{"formula": "AlGaCO", "sg": "#160", "case": "4 + 4 superlattice", "xc": "DFT (PBEsol)", "formation energy [eV atom⁻¹]": -0.78}
{"formula": "CsRbSe", "sg": "#129", "case": "3 + 3 superlattice", "xc": "PET-OMat-S (machine-learned potential)", "formation energy [eV atom⁻¹]": -1.07}
{"formula": "WSiC2", "sg": "#122", "xc": "DFT (PBEsol)", "formation energy [eV atom⁻¹]": 0.44}
{"formula": "ScNbO4", "sg": "#65", "xc": "RPBE", "remark": "doubtful: it includes the strain energy of another functional's geometry", "formation energy [eV atom⁻¹]": -2.88}
{"formula": "BaPbHf2O6", "sg": "#123", "xc": "SCAN", "remark": "doubtful: it includes the strain energy of another functional's geometry", "formation energy [eV atom⁻¹]": -3.28}
{"formula": "YAgSn", "sg": "#186", "xc": "DFT (PBE)", "formation energy [eV atom⁻¹]": -0.62}
{"formula": "orthorhombic SiS2", "sg": "#72", "xc": "MACE-MPA-0+D3(BJ) (machine-learned potential)", "formation energy [eV atom⁻¹]": -0.75, "experiment": "formation enthalpy -250 kJ/mol, or -0.88 eV/atom (298 K, thermochemical tables)"}
{"formula": "KLiClI", "sg": "#160", "xc": "PET-MAD-S 1.6+D3(BJ) (machine-learned potential)", "formation energy [eV atom⁻¹]": -1.92}
{"formula": "MnCrN2F2", "sg": "Cmmm", "case": "1 + 1 superlattice", "xc": "DFT (PBEsol)", "formation energy [eV atom⁻¹]": -0.97}
{"formula": "perovskite KTaO3", "xc": "r2SCAN meta-GGA", "remark": "doubtful: it includes the strain energy of another functional's geometry", "formation energy [eV atom⁻¹]": -2.95, "experiment": "formation enthalpy -1408 kJ/mol (perovskite, powder, calorimetry)"}
{"formula": "hexagonal MnNiGe", "sg": "#194", "xc": "DFT (PBE)", "formation energy [eV atom⁻¹]": -0.22}
{"formula": "In2Al2As2BiSb", "sg": "#25", "case": "2 + 2 superlattice", "xc": "PET-OMAD-S (machine-learned potential)", "formation energy [eV atom⁻¹]": -0.12}
{"formula": "PtIrCo", "sg": "#156", "xc": "DFT-LDA", "remark": "not the ground state", "formation energy [eV atom⁻¹]": 0.04}
{"formula": "NaAgCl2", "sg": "#123", "case": "3 + 3 superlattice", "xc": "DFT (PBE)", "remark": "doubtful: it includes the strain energy of another functional's geometry", "formation energy [eV atom⁻¹]": -1.32}
{"formula": "K2ClI", "sg": "R-3m", "xc": "PBEsol+D3(BJ)", "formation energy [eV atom⁻¹]": -1.96}
{"formula": "hexagonal InGaO3", "xc": "SevenNet-l3i5+D3(BJ) (machine-learned potential)", "formation energy [eV atom⁻¹]": -1.80}